## low cristobalite (SiO₂)
MACE-MPA-0 (machine-learned potential) results
volume: 16 Å³/atom
measured: volume = 14.35 Å³/atom (diffraction)

## CdMoF₆ (R3̄)
LDA results
largest spin moment on one atom: 1.584 μB

## Pb₅HgSe₆ (C2/m)
HSE06 results
volume: 28 Å³/atom

## antiperovskite Lu3AlC (Pm-3m)
PET-OMat-S (machine-learned potential) results
longitudinal speed of sound in a polycrystal: 4.591 km/s
transverse speed of sound in a polycrystal: 2.901 km/s
elastic Debye temperature: 342.7 K

## Cs₂NpI₆ (Fm3̄m)
PBEsol results
net magnetic moment: 0.3 μB/atom

## VCo (Pm-3m), +3% uniaxial strain along [111]
HSE06 results
net magnetic moment: 1.0 μB/atom

## V₂MoO₆ (P3̄1m), constrained to the Ta₂MoO₆ lattice
HSE03 results
largest spin moment on one atom: 1.714 μB

## Si₄CGe₃ (P3m1)
GFN1-xTB (tight binding) results
volume: 20 Å³/atom

## Rb2MgCdF6 (Fm-3m)
rSCAN results
remark: doubtful: it includes the strain energy of another functional's geometry
formation energy: -3.1 eV/atom

## HgMoO₄ (C2/c)
vdW-DF results
hole mass (harmonic mean over directions): 1.377 m_e

## ordered ZrS₁.₅Se₀.₅ (Pm)
revPBE0 results
calculated band gap: 2.1 eV

## AgRu (P4/mmm)
RPA@r²SCAN results
remark: doubtful: it includes the strain energy of another functional's geometry
formation energy: 0.6 eV/atom

## V₄Mo₃Os₂ (P3̄m1), 8 GPa
r2SCAN results
lattice constant a: 4.259 Å
lattice constant c: 7.871 Å
density: 11.71 g/cm³
mean distance to the nearest neighbour: 2.587 Å
mean distance from the Os site to its 14 nearest neighbours: 2.784 Å

## ZnPb₄Se₅ (R3̄m)
GFN1-xTB (tight binding) results
lowest optical phonon at the zone centre (negative if imaginary): -29.61 cm⁻¹

## 1T-SiTe₂, +3% [112̄0] uniaxial strain
rVV10 results
density of states within about 0.2 eV of the Fermi level: 0.526 states/eV per atom
mean Fermi velocity: 4.726 10⁵ m/s
energy relative to the unstrained cell: 2.735 meV/atom
uniaxial stress, positive in tension: 0.897 GPa

## Mg₂PbCl₆ (P3̄1m), under biaxial strain of +1.5% in the (0001) plane
LDA results
mean electron effective mass: 0.83 m_e

## InBiS₂ (R3̄m), under biaxial strain of +1.6% in the (0001) plane
HSE06 results
density of states within about 0.2 eV of the Fermi level: 0.124 states/eV per atom

## Ta₅WCo₄ (P4/mmm), 3 GPa
PBEsol results
volume: 14 Å³/atom

## Cs2IrCl2Br4 (I4/mmm)
SevenNet-0 (machine-learned potential) results
formation energy: -1.2 eV/atom

## ordered ZrI₂Br₀.₅Cl₀.₅ (Pm)
r²SCAN+D3(BJ) results
formation energy: -1.6 eV/atom

## C₆H₆Se₄ (P2₁), 1 GPa
rVV10 results
remark: doubtful
hole mass (harmonic mean over directions): 1.454 m_e

## TaSn₂S₃Te₂Se (Cm)
HSE06 results
remark: doubtful: it includes the strain energy of another functional's geometry
formation energy: -0.4 eV/atom

## LiLuNiPb (F-43m), +0.5% biaxial strain in the (001) plane
MACE-MPA-0+D3(BJ) (machine-learned potential) results
energy relative to the unstrained cell: 0.468 meV/atom
mean in-plane stress, positive in tension: 0.884 GPa

## Ba2Au3In4Ga (P-4m2), -1.5% biaxial strain in the (100) plane, other dimensions held
PBEsol results
remark: doubtful
energy relative to the unstrained cell: 5.923 meV/atom

## InSnBi (Pnma), under biaxial strain of +1% in the (010) plane
PBEsol results
calculated band gap: 0.0 eV

## CH₄N₂S (P2₁/c)
rVV10 results
hole mass (harmonic mean over directions): 3.060 m_e

## Ag₂S₃ (R3̄m)
r²SCAN+D3(BJ) results
lattice constant a: 3.664 Å
lattice constant c: 22.61 Å
density: 5.911 g/cm³
mean distance to the nearest neighbour: 2.554 Å
shortest distance from Ag to its first shell of neighbours: 2.538 Å
longest distance from Ag to its first shell of neighbours: 2.616 Å

## Fe₆AlGe₂ (P6̄2m)
HSE06 results
remark: doubtful: it relaxed to a cell whose proportions differ from the given one's by over 8%
net magnetic moment: 1.8 μB/atom

## Co₂CuAl₃ (P4/mmm), under biaxial strain of -0.75% in the (100) plane
r2SCAN results
density of states within about 0.2 eV of the Fermi level: 0.376 states/eV per atom
energy relative to the unstrained cell: 1.224 meV/atom
mean in-plane stress, positive in tension: -2.238 GPa

## chalcopyrite MgSiAs2 (I-42d)
GW (G0W0@r²SCAN) results
calculated band gap: 1.9 eV
measured: band gap = 1.83 eV

## WNb₅Al₂ (P4̄m2), constrained to the WMo₅Al₂ lattice
HSEsol results
calculated band gap: 0.0 eV

## PbRuO₃ (P6₃/mmc)
PBEsol+DMFT results
calculated band gap: 0.0 eV